First-principles data

In the lab, unstrained ScN (Fm-3m) shows a volume of 10.94 Å³/atom (diffraction). MACE-MPA-0 (machine-learned potential) gives B1 scandium nitride (ε_biax = -0.5% in the (001) plane) a volume of 11 Å³ per atom.